Calculated properties

| Compound | Symmetry | Method | Result | observed |
|---|---|---|---|---|
| Ti3Sn | Cmcm | r2SCAN | average linear thermal expansion coefficient at 300 K 10.0 ×10⁻⁶ K⁻¹; mean linear CTE at 300 K (full QHA) 10.5 ×10⁻⁶ K⁻¹; thermal expansivity due to electrons 0.1 ×10⁻⁶ K⁻¹; average Gruneisen parameter at 300 K 1.48; (∂P/∂T)_V at 300 K 3.2 MPa/K; zero-point volume expansion 0.42 % of volume | - |
| stannite Cu2CdSiTe4 | - | r2SCAN+rVV10 | average linear thermal expansion coefficient at 300 K 8.6 ×10⁻⁶ K⁻¹; average linear CTE (300–1000 K) 9.1 ×10⁻⁶ K⁻¹; mean linear CTE at 300 K (full QHA) 9.1 ×10⁻⁶ K⁻¹; average Gruneisen parameter at 300 K 1.01; (∂P/∂T)_V at 300 K 1.4 MPa/K; zero-point volume expansion 0.39 % of volume | - |
| GaAlO3 | R32, rhombohedral | r2SCAN | average linear thermal expansion coefficient at 300 K 6.3 ×10⁻⁶ K⁻¹; average linear CTE (300–1000 K) 8.2 ×10⁻⁶ K⁻¹; mean linear CTE at 300 K (full QHA) 6.5 ×10⁻⁶ K⁻¹; average Gruneisen parameter at 300 K 1.44; (∂P/∂T)_V at 300 K 4.5 MPa/K; zero-point volume expansion 0.86 % of volume | - |
| SrAg2Ge2 | I4/mmm, tetragonal | r2SCAN | average linear thermal expansion coefficient at 300 K 18.3 ×10⁻⁶ K⁻¹; mean linear CTE at 300 K (full QHA) 21.0 ×10⁻⁶ K⁻¹; thermal expansivity due to electrons 0.1 ×10⁻⁶ K⁻¹; average Gruneisen parameter at 300 K 1.96; (∂P/∂T)_V at 300 K 3.7 MPa/K; zero-point volume expansion 0.47 % of volume | - |
| clinoenstatite-type MgGeO3 | - | r2SCAN | average linear thermal expansion coefficient at 300 K 8.0 ×10⁻⁶ K⁻¹; average linear CTE (300–1000 K) 9.8 ×10⁻⁶ K⁻¹; mean linear CTE at 300 K (full QHA) 8.3 ×10⁻⁶ K⁻¹; average Gruneisen parameter at 300 K 1.05; (∂P/∂T)_V at 300 K 2.8 MPa/K; zero-point volume expansion 0.90 % of volume | MgGeO3 (R-3): linear thermal expansion coefficient = 7.77 10⁻⁶/K (333 K, X-ray powder diffraction) |
| baddeleyite (ZrO2) | - | r2SCAN | average linear thermal expansion coefficient at 300 K 6.1 ×10⁻⁶ K⁻¹; average linear CTE (300–1000 K) 7.3 ×10⁻⁶ K⁻¹; mean linear CTE at 300 K (full QHA) 6.1 ×10⁻⁶ K⁻¹; average Gruneisen parameter at 300 K 1.26; (∂P/∂T)_V at 300 K 3.3 MPa/K; zero-point volume expansion 0.64 % of volume | linear thermal expansion coefficient = 8 10⁻⁶/K (monoclinic, 298 to 1353 K) |
| CaNi4O8 | R-3m | r2SCAN+U | average linear thermal expansion coefficient at 300 K 6.0 ×10⁻⁶ K⁻¹; average linear CTE (300–1000 K) 7.5 ×10⁻⁶ K⁻¹; mean linear CTE at 300 K (full QHA) 6.1 ×10⁻⁶ K⁻¹; average Gruneisen parameter at 300 K 0.71; (∂P/∂T)_V at 300 K 1.7 MPa/K; zero-point volume expansion 0.76 % of volume | - |
| V2AlC MAX phase | P63/mmc | r2SCAN | average linear thermal expansion coefficient at 300 K 7.0 ×10⁻⁶ K⁻¹; average linear CTE (300–1000 K) 8.4 ×10⁻⁶ K⁻¹; mean linear CTE at 300 K (full QHA) 7.2 ×10⁻⁶ K⁻¹; thermal expansivity due to electrons 0.2 ×10⁻⁶ K⁻¹; average Gruneisen parameter at 300 K 1.40; (∂P/∂T)_V at 300 K 3.8 MPa/K | linear thermal expansion coefficient = 9.4 10⁻⁶/K (211 MAX phase, polycrystal, dilatometry) |
| Y2Al3Si2 | C2/m | r2SCAN | average linear thermal expansion coefficient at 300 K 12.2 ×10⁻⁶ K⁻¹; average linear CTE (300–1000 K) 13.1 ×10⁻⁶ K⁻¹; mean linear CTE at 300 K (full QHA) 12.9 ×10⁻⁶ K⁻¹; average Gruneisen parameter at 300 K 1.65; (∂P/∂T)_V at 300 K 3.3 MPa/K; zero-point volume expansion 0.63 % of volume | - |
| orthorhombic RuB2 | - | r2SCAN | average linear thermal expansion coefficient at 300 K 4.9 ×10⁻⁶ K⁻¹; average linear CTE (300–1000 K) 6.7 ×10⁻⁶ K⁻¹; mean linear CTE at 300 K (full QHA) 5.0 ×10⁻⁶ K⁻¹; average Gruneisen parameter at 300 K 1.39; (∂P/∂T)_V at 300 K 4.2 MPa/K; zero-point volume expansion 0.78 % of volume | - |
| chalcopyrite MgSiAs2 | - | r2SCAN | average linear thermal expansion coefficient at 300 K 5.0 ×10⁻⁶ K⁻¹; average linear CTE (300–1000 K) 5.8 ×10⁻⁶ K⁻¹; mean linear CTE at 300 K (full QHA) 5.1 ×10⁻⁶ K⁻¹; average Gruneisen parameter at 300 K 0.61; (∂P/∂T)_V at 300 K 0.95 MPa/K; zero-point volume expansion 0.47 % of volume | - |
| theta-TaN | P-6m2, hexagonal | r2SCAN | average linear thermal expansion coefficient at 300 K 4.2 ×10⁻⁶ K⁻¹; average linear CTE (300–1000 K) 5.3 ×10⁻⁶ K⁻¹; mean linear CTE at 300 K (full QHA) 4.3 ×10⁻⁶ K⁻¹; average Gruneisen parameter at 300 K 1.57; (∂P/∂T)_V at 300 K 4.5 MPa/K; zero-point volume expansion 0.49 % of volume | TaN (phase not stated): linear thermal expansion coefficient = 3.6 10⁻⁶/K (300 to 973 K) |
| CaAg2 | Imma, orthorhombic | r2SCAN | average linear thermal expansion coefficient at 300 K 18.0 ×10⁻⁶ K⁻¹; mean linear CTE at 300 K (full QHA) 20.0 ×10⁻⁶ K⁻¹; thermal expansivity due to electrons 0.1 ×10⁻⁶ K⁻¹; average Gruneisen parameter at 300 K 1.62; (∂P/∂T)_V at 300 K 2.9 MPa/K; zero-point volume expansion 0.48 % of volume | - |
| M-type LuTaO4 | - | r2SCAN | average linear thermal expansion coefficient at 300 K 7.4 ×10⁻⁶ K⁻¹; average linear CTE (300–1000 K) 8.5 ×10⁻⁶ K⁻¹; mean linear CTE at 300 K (full QHA) 7.9 ×10⁻⁶ K⁻¹; average Gruneisen parameter at 300 K 1.41; (∂P/∂T)_V at 300 K 3.7 MPa/K; zero-point volume expansion 0.59 % of volume | - |
| ordered Ge0.75Si0.25O2 | P3221, trigonal | r2SCAN | average linear thermal expansion coefficient at 300 K 7.7 ×10⁻⁶ K⁻¹; average linear CTE (300–1000 K) 9.3 ×10⁻⁶ K⁻¹; mean linear CTE at 300 K (full QHA) 7.9 ×10⁻⁶ K⁻¹; average Gruneisen parameter at 300 K 0.45; (∂P/∂T)_V at 300 K 0.94 MPa/K; zero-point volume expansion 0.79 % of volume | - |
| skutterudite BaRu4Sb12 | - | r2SCAN | average linear thermal expansion coefficient at 300 K 9.1 ×10⁻⁶ K⁻¹; average linear CTE (300–1000 K) 9.6 ×10⁻⁶ K⁻¹; mean linear CTE at 300 K (full QHA) 9.6 ×10⁻⁶ K⁻¹; thermal expansivity due to electrons 0.2 ×10⁻⁶ K⁻¹; average Gruneisen parameter at 300 K 1.61; (∂P/∂T)_V at 300 K 2.7 MPa/K | - |
| CoSn2 | I4/mcm | r2SCAN | average linear thermal expansion coefficient at 300 K 16.9 ×10⁻⁶ K⁻¹; average linear CTE (300–1000 K) 17.4 ×10⁻⁶ K⁻¹; mean linear CTE at 300 K (full QHA) 19.4 ×10⁻⁶ K⁻¹; thermal expansivity due to electrons 0.1 ×10⁻⁶ K⁻¹; average Gruneisen parameter at 300 K 2.28; (∂P/∂T)_V at 300 K 5.0 MPa/K | - |
| ZrB12 | Fm-3m | r2SCAN | average linear thermal expansion coefficient at 300 K 5.3 ×10⁻⁶ K⁻¹; average linear CTE (300–1000 K) 7.8 ×10⁻⁶ K⁻¹; mean linear CTE at 300 K (full QHA) 5.5 ×10⁻⁶ K⁻¹; average Gruneisen parameter at 300 K 1.34; (∂P/∂T)_V at 300 K 3.7 MPa/K; zero-point volume expansion 1.17 % of volume | - |
| Ga4V2O9 | P-3c1, trigonal | r2SCAN+U | average linear thermal expansion coefficient at 300 K 6.6 ×10⁻⁶ K⁻¹; average linear CTE (300–1000 K) 8.1 ×10⁻⁶ K⁻¹; mean linear CTE at 300 K (full QHA) 6.8 ×10⁻⁶ K⁻¹; average Gruneisen parameter at 300 K 1.41; (∂P/∂T)_V at 300 K 4.5 MPa/K; zero-point volume expansion 0.74 % of volume | - |
| NiCu3 | Cmmm | r2SCAN | average linear thermal expansion coefficient at 300 K 13.4 ×10⁻⁶ K⁻¹; average linear CTE (300–1000 K) 14.2 ×10⁻⁶ K⁻¹; mean linear CTE at 300 K (full QHA) 14.4 ×10⁻⁶ K⁻¹; thermal expansivity due to electrons 0.1 ×10⁻⁶ K⁻¹; average Gruneisen parameter at 300 K 2.00; (∂P/∂T)_V at 300 K 7.0 MPa/K | - |
| orthorhombic perovskite BiInO3 | Pna21, orthorhombic | r2SCAN | average linear thermal expansion coefficient at 300 K 9.7 ×10⁻⁶ K⁻¹; average linear CTE (300–1000 K) 10.4 ×10⁻⁶ K⁻¹; mean linear CTE at 300 K (full QHA) 10.2 ×10⁻⁶ K⁻¹; average Gruneisen parameter at 300 K 1.15; (∂P/∂T)_V at 300 K 2.8 MPa/K; zero-point volume expansion 0.47 % of volume | - |
| YIr3B2 | P6/mmm, hexagonal | r2SCAN | average linear thermal expansion coefficient at 300 K 8.8 ×10⁻⁶ K⁻¹; mean linear CTE at 300 K (full QHA) 9.4 ×10⁻⁶ K⁻¹; thermal expansivity due to electrons 0.1 ×10⁻⁶ K⁻¹; average Gruneisen parameter at 300 K 2.49; (∂P/∂T)_V at 300 K 6.7 MPa/K; zero-point volume expansion 0.49 % of volume | - |
| MnRhAs | P-62m | r2SCAN | average linear thermal expansion coefficient at 300 K 13.6 ×10⁻⁶ K⁻¹; average linear CTE (300–1000 K) 14.2 ×10⁻⁶ K⁻¹; mean linear CTE at 300 K (full QHA) 14.9 ×10⁻⁶ K⁻¹; thermal expansivity due to electrons 0.1 ×10⁻⁶ K⁻¹; average Gruneisen parameter at 300 K 2.20; (∂P/∂T)_V at 300 K 5.8 MPa/K | - |
| ordered Hg0.5Cd0.5Te | P3m1, trigonal | r2SCAN+rVV10 | average linear thermal expansion coefficient at 300 K 3.7 ×10⁻⁶ K⁻¹; average linear CTE (300–1000 K) 3.9 ×10⁻⁶ K⁻¹; mean linear CTE at 300 K (full QHA) 3.9 ×10⁻⁶ K⁻¹; average Gruneisen parameter at 300 K 0.40; (∂P/∂T)_V at 300 K 0.47 MPa/K; zero-point volume expansion 0.26 % of volume | - |
| MnCoGe | P3m1 | r2SCAN | average linear thermal expansion coefficient at 300 K 11.1 ×10⁻⁶ K⁻¹; average linear CTE (300–1000 K) 11.7 ×10⁻⁶ K⁻¹; mean linear CTE at 300 K (full QHA) 11.8 ×10⁻⁶ K⁻¹; average Gruneisen parameter at 300 K 1.32; (∂P/∂T)_V at 300 K 4.0 MPa/K; zero-point volume expansion 0.50 % of volume | - |
| BaAl2O(BO3)2 | R32, rhombohedral | r2SCAN | average linear thermal expansion coefficient at 300 K -2.1 ×10⁻⁶ K⁻¹; average linear CTE (300–1000 K) -0.9 ×10⁻⁶ K⁻¹; mean linear CTE at 300 K (full QHA) -2.3 ×10⁻⁶ K⁻¹; average Gruneisen parameter at 300 K -0.35; (∂P/∂T)_V at 300 K -0.60 MPa/K; zero-point volume expansion 0.62 % of volume | - |
| TeOF2 | P21, monoclinic | r2SCAN+rVV10 | average linear thermal expansion coefficient at 300 K 23.0 ×10⁻⁶ K⁻¹; average Gruneisen parameter at 300 K 0.85; (∂P/∂T)_V at 300 K 2.0 MPa/K; zero-point volume expansion 0.63 % of volume; mean atomic volume Vat (T = 300 K) 14.96 Å^3/atom; ρ(300 K) 5.04 g/cm3 | volume = 15.07 Å³/atom (diffraction) |
| LaMn4Al8 | I4/mmm, tetragonal | r2SCAN | average linear thermal expansion coefficient at 300 K 14.9 ×10⁻⁶ K⁻¹; mean linear CTE at 300 K (full QHA) 16.1 ×10⁻⁶ K⁻¹; thermal expansivity due to electrons 0.4 ×10⁻⁶ K⁻¹; average Gruneisen parameter at 300 K 1.58; (∂P/∂T)_V at 300 K 3.7 MPa/K; zero-point volume expansion 0.77 % of volume | - |
| Cu2ZnSnS4 | I-42m | r2SCAN | average linear thermal expansion coefficient at 300 K 9.7 ×10⁻⁶ K⁻¹; average linear CTE (300–1000 K) 10.6 ×10⁻⁶ K⁻¹; mean linear CTE at 300 K (full QHA) 10.1 ×10⁻⁶ K⁻¹; average Gruneisen parameter at 300 K 1.15; (∂P/∂T)_V at 300 K 2.2 MPa/K; zero-point volume expansion 0.59 % of volume | - |
| Ba4Sn3O10 | I4/mmm, tetragonal | r2SCAN | average linear thermal expansion coefficient at 300 K 9.4 ×10⁻⁶ K⁻¹; average linear CTE (300–1000 K) 10.6 ×10⁻⁶ K⁻¹; mean linear CTE at 300 K (full QHA) 9.9 ×10⁻⁶ K⁻¹; average Gruneisen parameter at 300 K 1.59; (∂P/∂T)_V at 300 K 3.7 MPa/K; zero-point volume expansion 0.66 % of volume | - |
| rutile MgF2 | - | r2SCAN | average linear thermal expansion coefficient at 300 K 9.8 ×10⁻⁶ K⁻¹; average linear CTE (300–1000 K) 12.1 ×10⁻⁶ K⁻¹; mean linear CTE at 300 K (full QHA) 10.2 ×10⁻⁶ K⁻¹; average Gruneisen parameter at 300 K 0.97; (∂P/∂T)_V at 300 K 3.0 MPa/K; zero-point volume expansion 1.12 % of volume | linear thermal expansion coefficient = 11 10⁻⁶/K (polycrystal, hot-pressed), Grüneisen parameter = 1.21 (298 K) |
| Hf3Ge2 | P4/mbm, tetragonal | r2SCAN | average linear thermal expansion coefficient at 300 K 8.0 ×10⁻⁶ K⁻¹; average linear CTE (300–1000 K) 8.3 ×10⁻⁶ K⁻¹; mean linear CTE at 300 K (full QHA) 8.4 ×10⁻⁶ K⁻¹; average Gruneisen parameter at 300 K 1.58; (∂P/∂T)_V at 300 K 3.4 MPa/K; zero-point volume expansion 0.27 % of volume | - |